Task: estimate the DFT-PBEsol result for Ag5PS4Cl2 [Amm2] (+2% uniaxial strain along [001]) (remark: doubtful).
Answer: hole mass (harmonic mean over directions) 1.413 m_e

Q: What does PW91 give for LaYAl2O6 [P4/mmm] (at 10 GPa)?
A: The calculated smallest direct gap is 3.601 eV.

When PbBr2 (Pnma) is measured, the optical gap is 3.93 eV (8 K, two-photon excitation spectroscopy).
Task: estimate the GW (G0W0 from PBE) result for PbBr2 [Cmce] (remark: doubtful: a label or description may not fit the structure that was computed).
Answer: calculated band gap 3.66 eV

Q: What does PET-MAD-S 1.6+D3(BJ) (machine-learned potential) give for orthorhombic RuAsP [Pmn2₁]?
A: The shear modulus (Hill average) is 123.9 GPa, the Young's modulus (Hill average) is 292.2 GPa, the Poisson's ratio (Hill average) is 0.179, the longitudinal speed of sound in a polycrystal is 6.545 km/s, the transverse speed of sound in a polycrystal is 4.093 km/s and the elastic Debye temperature is 538.5 K.

Q: What does DFT-PBEsol give for trigonal YScGaN₃ [P3m1]?
A: The volume is 11.6 Å³/atom.

Q: What does PET-MAD-S 1.6 (machine-learned potential) give for monoclinic Hf₂WTiO₈ [C2/m]?
A: The shear modulus (Hill average) is 79.16 GPa, the Young's modulus (Hill average) is 212.3 GPa, the Poisson's ratio (Hill average) is 0.341, the longitudinal speed of sound in a polycrystal is 6.233 km/s, the transverse speed of sound in a polycrystal is 3.064 km/s and the elastic Debye temperature is 450.4 K.

In the lab, Co3O4 (Fd-3m) at ambient pressure shows a = 8.08 Å (powder X-ray diffraction) and a density of 6.073 g/cm³.
Task: estimate the DFT-PBE result for cubic Co₃O₄ [Fd3̄m] (at 4.5 GPa).
Answer: lattice constant a 8.039 Å, density 6.158 g/cm³, mean distance to the nearest neighbour 1.913 Å, shortest distance from Co to its first shell of neighbours 1.912 Å, longest distance from Co to its first shell of neighbours 1.916 Å and change in volume -2.035 %

Task: estimate the WC result for trigonal GeHf₃C₃Sn [P3m1] (remark: doubtful: it includes the strain energy of another functional's geometry).
Answer: formation energy 0.12 eV/atom

Task: estimate the DFT-PBE result for tetragonal Hf₂NbCN₂ [I4mm].
Answer: density of states within about 0.2 eV of the Fermi level 0.292 states/eV per atom

Task: estimate the DFT-PBE result for orthorhombic Ba₃ZrHf₂O₉ [Cmmm] (remark: doubtful).
Answer: hole mass (harmonic mean over directions) 1.247 m_e

In experiments on SiO2 (P42/mnm), the highest zone-centre phonon is 966.2 cm⁻¹ (Raman).
Task: estimate the Tersoff (force field) result for hexagonal SiO₂ [P6₃22] (remark: without LO-TO splitting).
Answer: highest zone-center phonon frequency 1238 cm-1

Q: What does GFN1-xTB (tight binding) give for Ru (under biaxial strain of -2.4% in the (112̄0) plane) (remark: without LO-TO splitting)?
A: The highest zone-center phonon frequency is 256 cm-1.

Task: estimate the PET-OMat-S+D3(BJ) (machine-learned potential) result for chalcopyrite LiInS2 [I-42d].
Answer: bulk modulus 42 GPa

Q: What does HSEsol give for NaInSi₂O₆ pyroxene?
A: The calculated band gap is 5.42 eV.

Q: What does HSE06@PBE give for orthorhombic Ga₂AlAs₃ [Imm2] (in the Ga₂AlP₃ lattice)?
A: The calculated band gap is 1.90 eV.

Q: What does DFT-PBEsol give for rhombohedral In₂CS [R3̄m]?
A: The density of states at the Fermi level is 0.252 states/eV per atom and the mean Fermi velocity is 6.000 10⁵ m/s.

Task: estimate the DFT-PBEsol result for rhombohedral TaNbCo₄ [R3̄m] (under biaxial strain of +4.5% in the (0001) plane).
Answer: volume 12.9 Å³/atom

Q: What does DFT-PBEsol give for κ-Fe₃AlC?
A: The formation energy is -0.24 eV/atom.

Task: estimate the DFT-PBE result for RuCoIrSi6 [I4mm].
Answer: volume 14.5 Å³/atom

Task: estimate the DFT-r2SCAN result for trigonal LiCrS₂ [P3̄m1] (in the LiTiS₂ lattice).
Answer: calculated band gap 1.27 eV

Q: What does DFT (LDA) give for orthorhombic PbSnH₈ [Amm2] (remark: doubtful: it relaxed to a cell whose proportions differ from the given one's by over 8%)?
A: The volume is 10.3 Å³/atom.

Task: estimate the DFT (LDA) result for rutile CrO₂.
Answer: density of states within about 0.2 eV of the Fermi level 0.286 states/eV per atom, spin polarisation near the Fermi level 99.81 % and largest spin moment on one atom 1.719 μB

Q: What does DFT-PBEsol give for rhombohedral Cd₅Zn₃SSe₇ [R3m] (under biaxial strain of -2.4% in the (0001) plane)?
A: The energy relative to the unstrained cell is 9.550 meV/atom and the mean in-plane stress, positive in tension is -2.381 GPa.

As measured, HgS (phase not stated) has a density of 8.1 g/cm³ (given as specific gravity).
Q: What does DFT-PBE give for wurtzite HgS [P63mc]?
A: The lattice constant a is 4.246 Å, the lattice constant c is 6.931 Å, the density is 7.141 g/cm³, the mean distance to the nearest neighbour is 2.596 Å, the shortest distance from S to its first shell of neighbours is 2.596 Å and the longest distance from S to its first shell of neighbours is 2.610 Å.